First-principles data

r2SCAN gives Tb2Mo2C3 in C2/m a formation energy per atom of -0.4 eV atom⁻¹.

r2SCAN predicts that CsAlSe2 in C2/c has a formation energy per atom of -1.4 eV atom⁻¹.

Experimentally, BaMg(CO3)2 (R-3c) has a formation enthalpy of -2351 kJ/mol (298.15 K, temperature dependence of the solubility product). r2SCAN gives barium magnesium carbonate in R-3 a formation energy per atom of -2.3 eV atom⁻¹.

As measured, Ba(N3)2 (P21/m) has a formation enthalpy of -22 kJ/mol. r2SCAN gives barium azide in C2/m a formation energy per atom of -0.2 eV atom⁻¹.

r²SCAN+D4 predicts that baddeleyite-type tantalum oxynitride has a formation energy per atom of -2.2 eV atom⁻¹.

r2SCAN gives Li3ScF6 in R3 (ISPIN = 1) a formation energy per atom of -3.6 eV atom⁻¹.

In the lab, YPd3 (Pm-3m) shows a formation enthalpy of -316 kJ/mol, or -0.8188 eV/atom (direct synthesis calorimetry). r2SCAN predicts that L12 YPd3 in Pm-3m has a formation energy per atom of -0.9 eV atom⁻¹.

r2SCAN predicts that Mg6NiGe2H6 in P-3m1 has a formation energy per atom of -0.2 eV atom⁻¹.

Measurements on Na2S (Fm-3m) find a formation enthalpy of -365 kJ/mol (298 K, thermochemical tables). r²SCAN+rVV10 gives sodium sulfide in P63/mmc a formation energy per atom of -1.2 eV atom⁻¹.

r2SCAN predicts that CuInSi2As4 in I-4 has a formation energy per atom of -0.2 eV atom⁻¹.

r2SCAN gives LiPdCu4 in Cmmm a formation energy per atom of -0.1 eV atom⁻¹.

r2SCAN predicts that NaBCl4 in I-4 has a formation energy per atom of -1.4 eV atom⁻¹.

r²SCAN+rVV10 gives Cs3Sn2Br9 in P-3m1 a formation energy per atom of -1.4 eV atom⁻¹.

r2SCAN gives NaTlSe in F-43m a formation energy per atom of -0.7 eV atom⁻¹.

r2SCAN predicts that cadmium monohydride in F-43m has a formation energy per atom of 0.5 eV atom⁻¹.

As measured, GaAsO4 (P3121) has a formation enthalpy of -240.6 kcal/mol (298 K). r²SCAN+rVV10 gives gallium arsenate in P21/c a formation energy per atom of -1.7 eV atom⁻¹.

PBEsol predicts that NaFe2As2 in I4/mmm has a formation energy per atom of -0.3 eV atom⁻¹.

r²SCAN+rVV10 gives Bi2TeSeS in R3m a formation energy per atom of -0.4 eV atom⁻¹.

r2SCAN predicts that Ru3Al2Ge3 in P-1 has a formation energy per atom of -0.5 eV atom⁻¹.

r2SCAN predicts that Ca3MgTiN4 in P-1 has a formation energy per atom of -1.3 eV atom⁻¹.

r²SCAN+D4 predicts that AuAlS2 in R-3m has a formation energy per atom of -0.9 eV atom⁻¹.

r2SCAN gives Hf9Zr in P-6m2 a formation energy per atom of 0.0 eV atom⁻¹.

r2SCAN predicts that Li5NiN2 in P2/m has a formation energy per atom of -0.4 eV atom⁻¹.

r2SCAN predicts that ScHfN2 in I41/amd has a formation energy per atom of -2.1 eV atom⁻¹.